First-principles data

PET-OMAD-S (machine-learned potential) predicts that the (11-20) facet of Al2CNTi4 (space group P-3m1) (7.6 Å film) has a specific surface energy of 2.48 J m⁻².
MACE-MPA-0 (machine-learned potential) gives AlBiO6Sc2 (space group R3) a shear modulus (VRH average) of 69.97 GPa, a VRH Young's modulus of 180.2 GPa, a c11 of 269.0 GPa, a c12 of 123.1 GPa, a c13 of 78.54 GPa and a c33 of 202.7 GPa.
DFT-PBE predicts that oxygen-site chlorine (site 2 of 2) in NiO3Sb (space group R3) (1 in 24) (remark: doubtful) has a substitutional energy of 2.48 eV.
PET-OMat-S+D3(BJ) (machine-learned potential) predicts that AsBiGaIn (space group R3m) has a lowest zone-center optical phonon frequency (negative if imaginary) of 30.82 cm-1.
DFT-PBE predicts that the (111) facet of face-centered cubic gold (9.6 Å film) has a density of electronic states g(E) within roughly 0.2 eV on either side of the Fermi level of 0.314 states/eV per atom.
DFT-PBE predicts that Ag2NiSn (space group P4/nmm) has an E_f of 0.01 eV/atom.
PET-OMat-S (machine-learned potential) predicts that Cd2Hg5Te7 (space group R3m) has a shear modulus (VRH average) of 14.99 GPa, a VRH Young's modulus of 39.20 GPa, a c11 of 58.26 GPa, a c12 of 23.76 GPa, a c13 of 19.88 GPa and a c33 of 62.04 GPa.
MACE-MPA-0 (machine-learned potential) predicts that AlGaNa2O12Si4 (space group C2) has a bulk elastic modulus of 118 GPa.
SevenNet-0 (machine-learned potential) gives scandium diboride (space group Cmmm) a cell volume per atom of 10.1 Å³/atom. In experiments on ScB2 (P6/mmm), the volume is 10.08 Å³/atom (diffraction).
DFT-r2SCAN gives lanthanum-site zirconium (site 1 of 5) in La5O9Y (space group P3m1) (20% Zr) a theoretical maximum gap around the Fermi energy of 3.175 eV and a theoretical HOMO-LUMO energy gap ΔE_HL of 0.000 eV.
DFT-r2SCAN predicts that the (11-20) surface of MgSiN2 (space group P3m1) (6.2 Å film) has an ionisation energy of 5.17 eV.
AM05 gives Cd2MgO4Zn (space group Cmc21) (remark: doubtful: it includes the strain energy of another functional's geometry) a formation energy referenced to the Cmc21 phases of MgZn3O4 and MgCd3O4 of 4.898 meV atom⁻¹.
rVV10 gives a neutral Si interstitial in HfZr2TiSi4 (space group Pm) (32-atom cell) a density of electronic states g(E) within roughly 0.4 eV on either side of the Fermi level of 0.367 states/eV per atom.
HSE06@PBE gives the (100) facet of orthorhombic zinc silicon nitride (5.2 Å film) a theoretical band gap of 3.62 eV.
DFT-PBE gives the (11-20) facet of hexagonal titanium diboride (9.1 Å film) (remark: doubtful: it includes the strain energy of another functional's geometry) a specific surface energy of 4.07 J m⁻².
PET-MAD-S 1.6 (machine-learned potential) predicts that CuAu-ordered AsGa2P has a shear modulus (VRH average) of 44.55 GPa, a VRH Young's modulus of 110.1 GPa, a formation energy referenced to the F-43m phases of GaP and GaAs of 10.02 meV atom⁻¹, a Voigt-Reuss-Hill Poisson ratio ν_VRH of 0.235, a polycrystalline longitudinal sound velocity of 5.213 km/s and a polycrystalline shear wave velocity of 3.067 km/s.
DFT-PBE predicts that a neutral tellurium vacancy (6-fold site) in a sheet of Sc2SeTe2 (35-atom cell, from the pure elements) (remark: doubtful: it includes the strain energy of another functional's geometry) has a defect formation energy of 3.23 eV.
r2SCAN+rVV10 gives the (11-20) facet of LaN5Y4 (space group R-3m) (3.5 Å film) an ionisation energy of 2.72 eV.
DFT-r2SCAN predicts that aluminum-site gallium (6-fold site) in Al2O5Si (space group Pnnm) (1 in 8) has a theoretical maximum gap around the Fermi energy of 5.400 eV and a theoretical HOMO-LUMO energy gap ΔE_HL of 5.400 eV. Measurements on undoped Al2O5Si (andalusite, Pnnm) find a band gap of 9.2 eV (300 K, normal-incidence specular reflectance).
r2SCAN+rVV10 gives CoPW (space group Pnma) a density of electronic states g(E) within roughly 0.4 eV on either side of the Fermi level of 0.553 states/eV per atom.
DFT-PBEsol predicts that a neutral O vacancy (site 8 of 8) in Ba4FeNiO8 (space group Pc) (28-atom cell) has a density of electronic states g(E) within roughly 0.4 eV on either side of the Fermi level of 0.291 states/eV per atom, a near-E_F spin polarization of 0.05 %, a total magnetization of the cell of 13.45 Bohr magnetons and a maximum local spin moment of 2.947 Bohr magnetons.
DFT-PBEsol predicts that the (010) facet of Cd4SSe3 (space group Cm) (4.3 Å film) has a specific surface energy of 0.29 J m⁻².
DFT-PBEsol gives the (10-10) facet of InN3Sc2 (space group P-3m1) (11.2 Å film) an ionisation energy of 3.74 eV.
DFT-PBE predicts that the (11-20) facet of CdHgS2 (space group P3m1) (4.2 Å film) has an avg. NN distance r_NN of 2.476 angstrom, a z_max − z_min of the slab's atomic positions of 2.476 angstrom and a minimum atomic pair distance r_min of 2.471 angstrom.
DFT (LDA) gives the (111) facet of lanthanum hexaboride (space group Pm-3m) (7.2 Å film) a theoretical band gap of 0.00 eV.
PET-OMAD-S+D3(BJ) (machine-learned potential) gives InAl4P5 (space group R3m) a cell volume per atom of 20.8 Å³/atom.
PBE+rVV10L gives the (001) facet of alpha-cristobalite silica (space group P43212) (7.0 Å film) an electron affinity of 4.61 eV. In experiments on SiO2 (amorphous), the electron affinity is 0.9 eV (298 K).
PBE+D3(BJ) gives an isolated sheet of Pt2SSe3 (space group C2/m) (1 layer) a theoretical band gap of 0.28 eV.
GFN1-xTB (tight binding) predicts that Ag5Br2Cl3 (space group Immm) has a bulk elastic modulus of 58 GPa.
DFT-HSE06 predicts that the (10-11) facet of CaAl2Si2-type As2BaCd2 (space group P-3m1) (7.1 Å film) has a theoretical band gap of 1.39 eV. Experimentally, bulk As2BaCd2 (P-3m1) has a band gap of 0.73 eV (powder, photoluminescence).
DFT-r2SCAN predicts that indium bismuthide (space group P63/mmc) has a density of electronic states g(E) within roughly 0.4 eV on either side of the Fermi level of 0.590 states/eV per atom.
MACE-MPA-0 (machine-learned potential) predicts that the (010) surface of TaNbO5 (space group P21/m) (9.6 Å film) has a specific surface energy of 0.70 J m⁻².